PBEsol+SOC run on UNi₂As₂ [P4/nmm, no. 129], (100)-oriented surface, d_slab = 4.1 Å (remark: doubtful) finished: DOS within ~0.2 eV of EF = 1.647 states/eV per atom, largest single-site spin moment (m_max) = 1.110 μ_B, magnitude of the largest atomic orbital magnetic moment = 1.253 μ_B
HISS run on Pt₄Au [I4/m, no. 87], (100)-oriented surface, d_slab = 9.4 Å (remark: doubtful: it includes the strain energy of another functional's geometry) finished: specific surface energy = 1.96 J/m^2
LDA run on In₅GaSe₃S₃ [P3m1, no. 156], lead-on-gallium substitution, on 1 of 4 sublattice sites (remark: doubtful) finished: net spin magnetization integrated over the cell = 0.233 μ_B, largest single-site spin moment (m_max) = 0.033 μ_B
r2SCAN run on LiAl₂Pt₃Pd₆ [C2/m, no. 12] finished: DOS within ~0.4 eV of EF = 0.742 states/eV per atom, Voigt–Reuss–Hill shear modulus = 58.56 GPa, isotropic Young's modulus in the Voigt–Reuss–Hill (VRH) scheme = 158.8 GPa, excess enthalpy over a mechanical mixture of P4/mmm LiPtPd₂ and P4/mmm AlPtPd₂ = -1.772 meV/atom, Poisson's ratio (Hill) = 0.356, polycrystalline longitudinal elastic wave velocity vl = 4.616 km/s
r2SCAN run on ZnGePAs [Cc, no. 9], (010)-oriented surface, d_slab = 11.8 Å finished: ionisation energy = 5.35 eV
PET-MAD-S 1.6 (machine-learned potential) run on Y₃Au₂Ge₄ [C2/m, no. 12], (110)-oriented surface, d_slab = 8.0 Å finished: specific surface energy = 0.99 J/m^2
SevenNet-l3i5 (machine-learned potential) run on lead pyrotantalate [C2/m, no. 12] finished: average volume per atom = 18.7 Å³ per atom
HSE06 run on palladium sulfide [P4₂/mmc, no. 131], selenium-on-sulfur substitution, Se doping level: 12.5% finished: calculated widest band gap in the vicinity of the Fermi level = 0.907 eV, calculated E_gap (HOMO-LUMO) = 0.907 eV [expt.: undoped PdS (P42/m): optical gap = 1.6 eV (at an unstated temperature)]
MACE-MPA-0 (machine-learned potential) run on V₃Pt₄Ni [Pmmm, no. 47], neutral platinum vacancy (next to 4 Pt and 8 V), vs. pure elements, 32 atoms/cell finished: formation energy E_f = 2.66 eV
PBEsol run on La₂IrAg [R3̄m, no. 166], (112̄0)-oriented surface, d_slab = 8.4 Å finished: calculated band gap = 0.00 eV
HSE06 run on Ba₂Ag₂S₂Se [C2/m, no. 12], (001)-oriented surface, d_slab = 5.9 Å finished: specific surface energy = 0.27 J/m^2
HSE06 run on LaScIn [P4/nmm, no. 129] (remark: doubtful: it includes the strain energy of another functional's geometry) finished: formation enthalpy = -0.44 eV per atom
r2SCAN run on PtGaGe [F4̄3m, no. 216] finished: average volume per atom = 17.7 Å³ per atom
HSE06 run on CaRhSi [P4/nmm] (remark: doubtful: it includes the strain energy of another functional's geometry) finished: formation enthalpy = -0.95 eV per atom
PET-MAD-S 1.6 (machine-learned potential) run on Cs₂SiH₆ [Fm3̄m, no. 225], (110)-oriented surface, d_slab = 5.9 Å finished: specific surface energy = 0.17 J/m^2
PBEsol run on HfWRuC [P6̄m2, no. 187], molybdenum-on-tungsten substitution, on 1 of 8 sublattice sites finished: DOS within ~0.4 eV of EF = 0.541 states/eV per atom
r2SCAN+D3(BJ) run on RbNa2TaSe4 [I-42m] finished: average volume per atom = 30.8 Å³ per atom
HSE06 run on La₃Zn₂Sn₂ [Immm, no. 71], neutral zinc vacancy, supercell of 35 atoms finished: DOS within ~0.4 eV of EF = 0.666 states/eV per atom
PBEsol run on Ga2AlB2As5 [R3m], (11-20) surface, 3.7 Å film (remark: doubtful: this method may have relaxed the cell to another structure than the given one) finished: ionisation energy = 5.40 eV
PBEsol run on ZrFe₄Al₈ [I4/mmm, no. 139], neutral iron antisite on the aluminum site (12-fold site), supercell of 26 atoms finished: mean radial shift ⟨Δr⟩ of the defect's first neighbours (negative if inward) = -0.042 Å, largest atomic shift in the host crystal = 0.137 Å
HISS run on BeZnTe₂ [Cm, no. 8], (010)-oriented surface, d_slab = 6.2 Å finished: calculated smallest valence-to-conduction band gap at the same k-point = 2.686 eV
HSE06 run on InGa₄AsSb₄ [Cm, no. 8], neutral gallium vacancy (site 4 of 4), supercell of 30 atoms finished: calculated widest band gap in the vicinity of the Fermi level = 0.575 eV, calculated E_gap (HOMO-LUMO) = 0.000 eV
LDA run on ZnGa₃Al₁₂ [P4/mmm, no. 123], neutral gallium vacancy (site 2 of 2), supercell of 32 atoms finished: DOS within ~0.4 eV of EF = 0.401 states/eV per atom
SOGGA run on LiAgGa2S4 [I-4], Zn substituting for Ag, 1 in 4 (remark: doubtful: it includes the strain energy of another functional's geometry) finished: substitution energy = 0.57 eV